Computed values

| compound | symmetry | system | method | remark | static dielectric constant ε0 | measured |
|---|---|---|---|---|---|---|
| B3 AlSb | - | biaxial ε∥ = -1.5%, (001) plane | DFT-LDA | - | 13.0 | unstrained AlSb (F-43m): static permittivity 12.04 |
| c-Hf3N4 | - | - | GGA-PBEsol | doubtful | 35.2 | Hf3N4 (amorphous): static permittivity 30 (film, grown by atomic layer deposition) |
| HfSe2 | P21/c | biaxial ε∥ = -1%, (100) plane | GGA-PBE | doubtful | 24.2 | unstrained HfSe2 (CdI2 type, P-3m1): static permittivity 38.2 (in the basal plane, 298 K, infrared reflectance) |
| LiI | Fm-3m | - | GGA-PBEsol | - | 14.0 | static permittivity 16.85 |
| ordered AlP0.5As0.5 | P-4m2 | strained +3.6% in shear between [100] and [001] | GGA-PBE | - | 11.0 | - |
| Ba2CuO2Cl | R-3m | biaxial ε∥ = -2%, (0001) plane | GGA-PBEsol | - | 8.5 | - |
| ordered Sc0.5Al0.5N | P3m1 | biaxial ε∥ = +3%, (0001) plane | GGA-PBE | - | 13.0 | - |
| Ga2AlN3 | I-4m2 | strained +4.5% in shear between [100] and [001] | GGA-PBEsol | - | 9.7 | - |
| Zn2SeS | P3m1 | +2% uniaxial strain along [11-20], other dimensions held | GGA-PBEsol | - | 9.8 | - |
| ZnCl2 | R-3m | - | PBE+D3(BJ) | - | 9.3 | - |
| ordered MoS0.5Se1.5 | P3m1 | (0001) plane strained biaxially by +1.5%, remaining dimensions unchanged | PBE+D3(BJ) | doubtful | 14.5 | - |
| 1T-HfS2 | - | biaxial ε∥ = +0.8%, (0001) plane | PBE+D3(BJ) | - | 30.2 | unstrained HfS2 (CdI2 type, P-3m1): static permittivity 20.5 (in the basal plane, 298 K, infrared reflectance) |